Crystal & Space group & Case & Method & Remark & Result & measured \\
\hline
intermetallic Co$_2$CuAl$_3$ & No. 123 & - & BEEF-vdW & - & electronic DOS in a window of about ±0.2 eV centered on the Fermi energy 0.441 states/eV per atom & - \\
BaMgS2 & Pmmn & - & PBEsol & - & polycrystalline shear wave velocity 2.666 km s⁻¹; Debye temperature (elastic) 303.9 K & - \\
Mg$_3$WN$_4$ (magnesium tungsten nitride) & No. 12 & - & PBEsol & - & cell volume per atom 12.0 Å^3/atom & - \\
intermetallic NiPtCuAl$_3$ & No. 25 & - & PBEsol+DMFT & - & largest local d moment surviving at long times in the paramagnet 0.253 Bohr magnetons; max. instantaneous d moment 0.990 Bohr magnetons; effective mass enhancement 1.427 & - \\
Be$_2$Hg$_3$SSe$_4$ & No. 160 & - & r2SCAN & - & formation enthalpy -0.38 eV/atom & - \\
MgMnSn$_2$O$_6$ (magnesium manganese tin oxide) & No. 146 & - & PBEsol & - & largest atomic spin magnetic moment 4.200 Bohr magnetons & - \\
ordered PdCoSi$_{0.75}$Ge$_{0.25}$ & No. 107 & - & PBEsol & - & B$_0$ 208 GPa & - \\
xenon(II) fluoride (XeF$_2$) & No. 139 & +0.75% uniaxial strain along [001] & PET-MAD-S 1.6+D3(BJ) (machine-learned potential) & - & cell volume per atom 20.5 Å^3/atom & - \\
Ga$_2$CuAgO$_4$ (gallium copper silver oxide) & No. 187 & - & HSE06 & - & C$_{33}$ 469.2 GPa; C$_{44}$ 19.29 GPa; Hill-averaged Poisson ratio 0.350 & - \\
intermetallic Hf$_2$MnIn & No. 123 & - & PBEsol & - & electronic DOS in a window of about ±0.2 eV centered on the Fermi energy 0.463 states/eV per atom; Fermi velocity averaged over the Fermi surface 3.248 10⁵ m/s; arithmetic mean of the Voigt and Reuss shear moduli 49.30 GPa; VRH-averaged elastic modulus E 130.5 GPa; C$_{11}$ 240.1 GPa; C$_{12}$ 75.19 GPa & - \\
intermetallic Co$_7$Sn & No. 225 & - & BEEF-vdW & - & formation enthalpy 0.14 eV/atom & - \\
intermetallic Fe$_5$Ir & No. 65 & - & PBEsol & - & a-axis length 4.042 Å; b 8.641 Å; lattice constant c 4.043 Å; density 11.09 g/cm3; average nearest-neighbor distance 2.462 Å & - \\
intermetallic HfZr$_4$In & No. 65 & - & PBEsol & - & electronic DOS in a window of about ±0.2 eV centered on the Fermi energy 1.109 states/eV per atom; arithmetic mean of the Voigt and Reuss shear moduli 36.33 GPa; VRH-averaged elastic modulus E 97.60 GPa; Hill-averaged Poisson ratio 0.343; isotropic aggregate V$_P$ 4.262 km s⁻¹; polycrystalline shear wave velocity 2.082 km s⁻¹ & - \\
intermetallic FeCoMn & No. 62 & - & HSE12s & - & calculated bandgap 0.00 eV & - \\
Rb$_6$OSe$_2$ & No. 164 & - & HSE06 & - & formation enthalpy -1.05 eV/atom & - \\
As2SeTe2 & R-3m & on the lattice of Sc2SeTe2 & HSE06 & - & calculated bandgap 0.75 eV & unstrained As2SeTe2 (amorphous): optical gap = 0.83 eV (298 K, photon energy where absorption coefficient is about 8 cm-1, optical transmission) \\
CdTiSO$_6$ & No. 163 & - & OFR2 & - & direction-averaged hole mass m$_h$ (harmonic mean) 1.554 m_0 & - \\
Mo$_3$B$_4$ (molybdenum boride) & No. 71 & - & r²SCAN-L & doubtful: it includes the strain energy of another functional's geometry & formation enthalpy -0.38 eV/atom & - \\
Zr$_2$WGe$_6$ (zirconium tungsten germanide) & No. 21 & - & PET-OMat-S (machine-learned potential) & - & B$_0$ 125 GPa & - \\
SrLaAsSe & No. 160 & - & r2SCAN & - & cell volume per atom 30.6 Å^3/atom & - \\
intermetallic TiNb$_2$Mo & No. 71 & - & HSE06 & - & electronic DOS in a window of about ±0.2 eV centered on the Fermi energy 0.872 states/eV per atom; Fermi velocity averaged over the Fermi surface 4.871 10⁵ m/s & - \\
ZrP$_2$O$_6$H$_2$ & No. 164 & +1.6% biaxial strain in the (0001) plane, other dimensions held & HLE17 & doubtful & conduction-band effective mass 1.56 m_0 & - \\
intermetallic TaVMn & No. 74 & - & PBEsol & - & electronic DOS in a window of about ±0.2 eV centered on the Fermi energy 1.068 states/eV per atom & - \\
C$_6$F$_{15}$P & No. 148 & at 3 GPa & optB86b-vdW & - & calculated bandgap 4.76 eV & - \\
Na$_5$HF$_4$ & No. 12 & +1% biaxial strain in the (010) plane & r2SCAN & - & strain energy E$_s$ 0.427 meV/atom; average in-plane stress (tensile positive) 0.967 GPa & - \\
Ni2Ge & P-62m & - & r2SCAN & - & cell volume per atom 11.7 Å^3/atom & - \\
beta-caesium lead bromide & - & - & PET-MAD-S 1.6 (machine-learned potential) & - & cell volume per atom 40.7 Å^3/atom & CsPbBr3 (Pnma): volume = 39.83 Å³/atom (diffraction) \\
BeCd$_5$S$_6$ (beryllium cadmium sulfide) & No. 156 & - & revTPSS & - & calculated direct gap E$_g$,dir 1.428 eV & - \\
intermetallic Hf$_3$CuCo$_2$ & No. 164 & - & PBEsol & - & electronic DOS in a window of about ±0.4 eV centered on the Fermi energy 0.857 states/eV per atom; spin polarization near E$_F$ 0.23 %; largest atomic spin magnetic moment 0.533 Bohr magnetons & - \\
MgZn3STe3 & Amm2 & - & PET-OMat-S (machine-learned potential) & - & formation enthalpy -0.57 eV/atom & - \\
intermetallic FeIr$_3$ & No. 221 & +1.5% uniaxial strain along [110] & PBEsol+SOC & - & net magnetic moment μ 0.00 μ_B/atom & - \\
Ba$_3$Tl$_2$P$_4$ (barium thallium phosphide) & No. 15 & - & PBEsol & - & formation enthalpy -0.65 eV/atom & - \\